Simulation summary

intermetallic CrSn2, film, in (0001) orientation,, about 7 Å thick, with W for the outermost Cr by GGA-PBEsol => WF 4.40 eV
Hf2ZrTiO8 (hafnium zirconium titanium oxide) in I-4 by GGA-PBEsol (remark: doubtful) => total (electronic + ionic) dielectric constant 41.8
CrCo3S4Br4, freestanding sheet by GGA-PBEsol => density of electronic states g(E) within roughly 0.4 eV on either side of the Fermi level 0.360 states/eV per atom, degree of spin polarisation around EF 7.40 %, highest spin magnetic moment among all atomic sites 2.727 Bohr magnetons
ordered Ga0.2Al0.8Sb in Cm, Te substitutional on Sb (next to 4 Al), 1 in 15 by GGA-PBEsol => substitution energy E_sub 0.47 eV
K3NaSe2O6 in P-3 by SevenNet-l3i5 (machine-learned potential) => c44 7.29 GPa, highest Gamma-point phonon wavenumber of the calculated cell 794.9 cm⁻¹, Poisson's ratio (Voigt–Reuss–Hill average) 0.346, vL (polycrystal) 3.709 km s⁻¹, aggregate shear-wave velocity VS 1.798 km s⁻¹, θD^el 228.6 K
HfSn3S8 (hafnium tin sulfide) in C2/m, freestanding sheet, 2 layers by rev-vdW-DF2 => electron affinity χ 5.97 eV
Ga6Te2SeS3, sheet by HSE06@PBE => theoretical E_gap 2.18 eV
WS2 (tungsten sulfide), neutral vacant W site in a sheet, 36-atom cell by GGA-PBEsol => electron affinity χ 5.38 eV
CSi3 in P3m1, (11-20) surface, 6.8 Å film by RPBE => VBM depth below vacuum 4.64 eV
HfGeO4 in Ima2 by r²SCAN (remark: doubtful: it includes the strain energy of another functional's geometry) => formation energy per atom -2.59 eV per atom
KCu4Se3 (potassium copper selenide) in P4/mmm, neutral vacant K site, 32-atom cell, from the pure elements by PET-OMAD-S (machine-learned potential) => energy of formation 2.10 eV
ScAlO3 in R-3 by rigid-ion Morse (force field) (remark: without LO-TO splitting) => highest phonon wavenumber at q = 0 (without LO–TO splitting) 844 cm⁻¹
ordered SnS0.5Se1.5 in C2/m by PBE+D3(BJ) (remark: doubtful) => electron effective mass m* 0.29 mₑ
InGa2Al2Sb5 (indium gallium aluminum antimonide) in R3m, (11-20) facet, 4.5 Å film by DFT-LDA => electron affinity χ 4.00 eV
TiNbCN in P3m1 by GGA-PBE => density of electronic states g(E) within roughly 0.4 eV on either side of the Fermi level 0.642 states/eV per atom
r-BN in R3m, freestanding sheet, 2 layers by HSE06@PBE => theoretical minimum vertical band gap 5.931 eV; vs measured: BN (hexagonal (layered), P63/mmc): smallest direct gap = 6.42 eV (film, 300 K, photocurrent excitation spectroscopy)
ordered WS0.5Se1.5 in Pmn2_1 by PET-OMAD-S+D3(BJ) (machine-learned potential) => average volume per atom 18.3 Å³/atom
In3Al2As2Sb3 in R3m, (11-20) facet, 4.4 Å film by GGA-PBE => surface formation energy 0.32 J m-2
BaSr2MgGe2O8 in P-3m1, P substitutional on O (2-fold site), 1 in 16 by r2SCAN+rVV10 => M_tot per cell 1 Bohr magnetons, highest spin magnetic moment among all atomic sites 0.305 Bohr magnetons
Si2C in Fd-3m, (001) facet, 10.1 Å film by r²SCAN => WF 4.43 eV
Ag, neutral O interstitial, 27-atom cell by r²SCAN => displacement d_max of the most displaced host atom 0.177 angstrom
ZrTi2SnS8 (zirconium titanium tin sulfide) in P2, freestanding sheet, 2 layers by rev-vdW-DF2 (remark: doubtful: the cells may differ in a second way, such as a distortion that only some of them made, so their differences needn't come from the stated change) => VBM depth below vacuum 6.46 eV
dhcp Al, (0001) facet, 7.0 Å film by GGA-PBEsol => mean NN distance 2.834 angstrom, z_max − z_min of the slab's atomic positions 4.643 angstrom, shortest interatomic distance 2.834 angstrom
intermetallic CoSn2 in I4/mcm, (101) facet, 10.2 Å film by r2SCAN+rVV10 => density of electronic states g(E) within roughly 0.2 eV on either side of the Fermi level 0.672 states/eV per atom